Simulation summary

Crystal; Symmetry; System; Theory; Average volume per atom [Å^3/atom]; lab value
rock-salt PbSe; -; -2% uniaxial strain parallel to [111]; WC; 28; unstrained PbSe (Fm-3m): volume 28.71 Å³/atom (diffraction)
MgNiTe2; P-4m2; -; MACE-MPA-0 (machine-learned potential); 29; -
N₈Si₃Zr₃; Pm; -; PBE; 14; -
GaP; R-3m; -; revPBE; 21; GaP (F-43m): volume 20.24 Å³/atom (diffraction)